Measurements on CuAlS2 (I-42d) find a highest zone-centre phonon of 446 cm⁻¹ (single crystal, 300 K, Raman scattering). CuAu-ordered copper aluminum disulfide was studied in DFT-r2SCAN (remark: without LO-TO splitting), where its highest Γ-point phonon frequency equals 458 1/cm.